Calculated properties

InGeI2Br [Cm] / DFT-r2SCAN / formation enthalpy -0.6 eV atom⁻¹
orthorhombic strontium aluminate [Pnma] / DFT-PBEsol / formation enthalpy -3.0 eV atom⁻¹ [experiment: SrAl2O4 (P21): formation enthalpy -2325 kJ/mol (298 K, Barin's thermochemical tables)]
orthorhombic Ga₄AlAs₂P₃ [Imm2] / DFT-HSE06 / formation enthalpy -0.5 eV atom⁻¹
tetragonal BaAuZn₂Si [I4mm] / DFT-PBEsol / formation enthalpy -0.4 eV atom⁻¹
monoclinic Cu₃AuF₈ [C2/m] / HSE06+D3(BJ) (remark: not the ground state) / formation enthalpy -1.5 eV atom⁻¹
orthorhombic Ca₄NAsTe [Cmcm] / DFT (LDA) / formation enthalpy -1.4 eV atom⁻¹
Pb2CdSnSe4 [P2/m] / optPBE-vdW / formation enthalpy -0.5 eV atom⁻¹
CaMg3Te4 [P-43m] / PET-OMat-S (machine-learned potential) / formation enthalpy -1.0 eV atom⁻¹
tetragonal BeCa₃O₄ [I4̄2m] / DFT-PBEsol / formation enthalpy -2.7 eV atom⁻¹
MgSc2In [P4/mmm] / PET-OMat-S (machine-learned potential) / formation enthalpy -0.3 eV atom⁻¹
rhombohedral CoIrSi₄ [R3̄m] / PET-OMat-S (machine-learned potential) / formation enthalpy -0.5 eV atom⁻¹
Sb4Te4SeS [P2/m] / DFT-r2SCAN (remark: doubtful: it includes the strain energy of another functional's geometry) / formation enthalpy -0.2 eV atom⁻¹
trigonal TiMoSSe₃ [P3m1] / HSE06+D3(BJ) / formation enthalpy -1.0 eV atom⁻¹
trigonal Pd₉AlSn₂ [P3̄m1] / DFT (LDA) (remark: doubtful: it includes the strain energy of another functional's geometry) / formation enthalpy -0.5 eV atom⁻¹
tetragonal Ag₂InGaTe₄ [I4̄2m] / DFT-PBEsol / formation enthalpy -0.2 eV atom⁻¹
rhombohedral NaLi₂PBr₆ [R3̄] / PET-OMat-S (machine-learned potential) / formation enthalpy -1.1 eV atom⁻¹